When β-Ta (P-42_1m) (600 K) is calculated with r2SCAN, the third- to second-order force ratio F3/F2 in percent at classical thermal displacements is 13, the percent of heat-carrying phonon scattering due to four-phonon processes is 6 and the coherence contribution to lattice thermal conductivity in percent is 8.
We ran r2SCAN on SrTiSi3O9 (P-6c2) (remark: signs depend on the cell's orientation) and found that its SHG coefficient d22 is 0.81 pm/V.
When YI3 (R-3) (300 K) is calculated with r2SCAN+rVV10, the median velocity of phonons carrying heat along the best-conducting direction is 0.89 km s⁻¹ and the median τph (heat carriers, highest-κ direction) is 11 ps.
When La3Ge3Cl2 (C2/m) is calculated with HSE06 + spin-orbit coupling, the undoped conductivity-to-relaxation-time ratio in the third most conductive principal direction at 300 K is 11 ×10¹⁸ per Ω m s, the undoped conductivity-to-relaxation-time ratio in the third most conductive principal direction at 600 K is 10 ×10¹⁸ per Ω m s and the undoped conductivity-to-relaxation-time ratio in the third most conductive principal direction at 900 K is 9.3 ×10¹⁸ per Ω m s.
We ran r2SCAN + spin-orbit coupling on CB electrons in Hf2Ni2AlSb (I-42d) (remark: The undoped crystal's own electrons and holes change the coefficient by 10 μV/K or more up to 10¹⁸ per cm³ at 600 K and up to 10¹⁹ at 900 K, and the second set's often at heavier doping and lower temperature too. Those values hang on the gap, and on giving electrons and holes the same relaxation time. HSE06 gives these bands a gap of 0.59 eV) and found that its Seebeck coefficient at 600 K and a carrier concentration of 1e+18 cm⁻³ is -483 μV/K, its Seebeck coefficient at 600 K and a carrier concentration of 1e+19 cm⁻³ is -441 μV/K, its Seebeck coefficient at 600 K and a carrier concentration of 1e+20 cm⁻³ is -252 μV/K and its Seebeck coefficient at 600 K and a carrier concentration of 1e+21 cm⁻³ is -91 μV/K.
When CB electrons in Sc2Se3 (R-3) is calculated with HSE06 + spin-orbit coupling, the Seebeck coefficient at 900 K and a carrier concentration of 1e+18 cm⁻³ is -748 μV/K, the Seebeck coefficient at 900 K and a carrier concentration of 1e+19 cm⁻³ is -550 μV/K, the Seebeck coefficient at 900 K and a carrier concentration of 1e+20 cm⁻³ is -351 μV/K and the Seebeck coefficient at 900 K and a carrier concentration of 1e+21 cm⁻³ is -150 μV/K.
When hole carriers in Ba3Ag2Te4 (C2/m) is calculated with r2SCAN + spin-orbit coupling, the Seebeck coefficient at 600 K and a carrier concentration of 1e+18 cm⁻³ is 589 μV/K, the Seebeck coefficient at 600 K and a carrier concentration of 1e+19 cm⁻³ is 394 μV/K, the Seebeck coefficient at 600 K and a carrier concentration of 1e+20 cm⁻³ is 218 μV/K and the Seebeck coefficient at 600 K and a carrier concentration of 1e+21 cm⁻³ is 75 μV/K.
We ran r2SCAN + spin-orbit coupling on CB electrons in SrTa2O6 (P4/mmm) and found that its Seebeck coefficient at 900 K and a carrier concentration of 1e+18 cm⁻³ is -620 μV/K, its Seebeck coefficient at 900 K and a carrier concentration of 1e+19 cm⁻³ is -423 μV/K, its Seebeck coefficient at 900 K and a carrier concentration of 1e+20 cm⁻³ is -231 μV/K and its Seebeck coefficient at 900 K and a carrier concentration of 1e+21 cm⁻³ is -74 μV/K.
We ran HSE06 + spin-orbit coupling on hole carriers in Zr2TiNi3PdAs4 (Pm) and found that its Seebeck coefficient at 600 K and a carrier concentration of 1e+18 cm⁻³ is -6 μV/K, its Seebeck coefficient at 600 K and a carrier concentration of 1e+19 cm⁻³ is -5 μV/K, its Seebeck coefficient at 600 K and a carrier concentration of 1e+20 cm⁻³ is 2 μV/K and its Seebeck coefficient at 600 K and a carrier concentration of 1e+21 cm⁻³ is 35 μV/K.
We ran r2SCAN + spin-orbit coupling on CB electrons in SrMg2As2 (P-3m1) and found that its peak thermoelectric power factor per relaxation time at 300 K is 17 ×10¹⁰ W/(m K² s), its peak thermoelectric power factor per relaxation time at 600 K is 44 ×10¹⁰ W/(m K² s) and its peak thermoelectric power factor per relaxation time at 900 K is 72 ×10¹⁰ W/(m K² s).
When arsenopyrite-type FeAsTe (300 K) is calculated with r2SCAN, the lattice contribution to the thermal conductivity is 18 W/(m K), the isotope-pure lattice thermal conductivity (LTC) is 18 W/(m K), the lattice thermal conductivity at a grain size of 100 nm is 8.9 W/(m K), the lattice thermal diffusivity is 8.3 mm²/s, the CV is 2.12 MJ/(m³ K) and the anharmonic linewidth/frequency (heat-capacity-weighted, %) is 0.35.
We ran r2SCAN on kagome FeSn and found that its phonon cut-off frequency ν_max is 264 1/cm, its mean vibrational frequency is 159 1/cm, its Debye temperature θD from the average phonon frequency is 304 K, its largest phonon band gap is 0 1/cm, its zero-point energy is 29.5 meV per atom and its cV(298 K) is 0.270 J/g·K. In the lab, it shows a Debye temperature of 311 K (calorimetric, low-temperature heat capacity).